Simulation summary

With HSE, we obtain for LiBe2InTe4 (Pmn2_1) a calculated band gap of 1.98 eV.
In experiments on Li2CdSnS4 (Pmn21), the volume is 22.48 Å³/atom (296 K, diffraction). Calculations on Li2CdSnS4 (C2) with r2SCAN+rVV10 yield a volume of 23.2 Å³/atom.
Calculations on AcInN2 (Pna2_1) with HSE yield a formation energy of -0.51 eV/atom.
Calculations on the (02-21) surface of MnFe6Co (R-3m) with r²SCAN yield a work function of 4.00 eV.
With r²SCAN, we obtain for Fe2Pd6B (Fm-3m) a formation energy of -0.17 eV/atom.
With r2SCAN+rVV10, we obtain for Pb2TiO6 (Pbcn) a shear modulus of 61 GPa and a Young's modulus of 162 GPa.
Calculations on Ca8PbSn3O16 (P2/m) with HSE yield a calculated band gap of 3.67 eV.
Calculations on Li2TiSnO2(AsO4)2 (P21/m) with r2SCAN+rVV10 yield a formation energy of -2.08 eV/atom.
Calculations on the (010) surface plane of RaAg2GeS4 (Ama2) with r2SCAN+rVV10 yield a surface energy of 0.70 J/m2.
With r²SCAN, we obtain for the (321) surface of MnGa4 (Im-3m) a work function of 4.31 eV.
Calculations on the (100) surface of Pd4S (P-421c) with r²SCAN (remark: perhaps lowered by a distortion) yield a surface energy of 1.20 J/m2.
Calculations on Pt3Hg2Se (I4/mmm) with r²SCAN yield a density of 15.59 g/cm³, an energy above competing phases of 198 meV/atom, a cohesive energy of 3.42 eV/atom and a states at Fermi level of 0.46 per eV per atom.
Calculations on Li3SiTe3 (P-3) with r2SCAN+rVV10 yield a density of 3.82 g/cm³ and a cohesive energy of 3.15 eV/atom.
With r²SCAN, we obtain for the (121) surface plane of Zn15PdTe15 (Pmm2) a surface energy of 0.42 J/m2.
With r²SCAN, we obtain for Hf4As8O27 (P1) a formation energy of -2.05 eV/atom.
In the lab, TeO2 (P41212) shows a volume of 14.66 Å³/atom (diffraction). With r2SCAN+rVV10, we obtain for TeO2 (P3_221) a volume of 15.0 Å³/atom.